MnP (space group Pnma) by AM05 (remark: doubtful: the cells may be in different spin or electronic states, so their differences needn't come from the stated change) => density of states within about 0.2 eV of the Fermi level 1.044 states/eV per atom
RuTi (space group Pm3̄m), lattice parameters set to RuAl values by revPBE+SOC => density of states within about 0.2 eV of the Fermi level 0.251 states/eV per atom, mean Fermi velocity 7.845 10⁵ m/s
Sr2TiNbO6 (space group I4/m), -2% uniaxial strain along [100] by PBEsol => density of states within about 0.2 eV of the Fermi level 0.211 states/eV per atom, energy relative to the unstrained cell 3.980 meV/atom, uniaxial stress, positive in tension -4.863 GPa
FeAl (space group Pm-3m) by PBE => density of states within about 0.2 eV of the Fermi level 1.109 states/eV per atom, mean Fermi velocity 3.084 10⁵ m/s, spin polarisation near the Fermi level -75.88 %, largest spin moment on one atom 0.734 μB, Drude plasma energy (mean over directions) 5.732 eV, resistivity times mean free path, ρλ (mean over directions) 6.110 10⁻¹⁶ Ω m² [experimental value: ordered moment = 0 μB (for Fe)]
SrZnOsO4 (space group I4mm), at 1.5 GPa by PBEsol => density of states within about 0.2 eV of the Fermi level 0.424 states/eV per atom
BaAl4Si3 (space group P4/mmm) by LDA => density of states within about 0.2 eV of the Fermi level 0.397 states/eV per atom
PtPd₃Si₄ (space group Pm) by LDA => density of states within about 0.2 eV of the Fermi level 0.289 states/eV per atom
InBi₃Te₃ (space group R3m), biaxially strained by +3% in the (0001) plane, cell otherwise fixed by PBE+D3(BJ) (remark: doubtful: the average over energy may be far from the value at the Fermi level itself, and can even change the other way) => density of states within about 0.2 eV of the Fermi level 0.462 states/eV per atom
YNbInC (space group P6₃mc) by r2SCAN => density of states within about 0.2 eV of the Fermi level 0.342 states/eV per atom
NbMoSe3Te (space group P3m1) by r2SCAN+rVV10 => density of states within about 0.2 eV of the Fermi level 0.532 states/eV per atom
Ta₄Ru₂N₃ (space group C2/m), lattice parameters set to Ta₄Nb₂N₃ values by LDA (VWN) => density of states within about 0.2 eV of the Fermi level 0.662 states/eV per atom
BaSrHfNbO₆ (space group F4̄3m) by PBEsol => density of states within about 0.2 eV of the Fermi level 0.215 states/eV per atom
InPbAsI₂ (space group P6̄m2), lattice parameters set to YPbAsI₂ values by rVV10 (remark: doubtful) => density of states within about 0.2 eV of the Fermi level 0.222 states/eV per atom
LaYCo4P4 (space group C2/m), spins ferromagnetic by PBE => density of states within about 0.2 eV of the Fermi level 0.453 states/eV per atom, spin polarisation near the Fermi level 0.41 %, largest spin moment on one atom 0.740 μB
HfMoCP (space group P3m1) by PBE => density of states within about 0.2 eV of the Fermi level 0.436 states/eV per atom, mean Fermi velocity 3.233 10⁵ m/s
TiReS2Se2 (space group P-6m2) by r2SCAN+rVV10 => density of states within about 0.2 eV of the Fermi level 0.524 states/eV per atom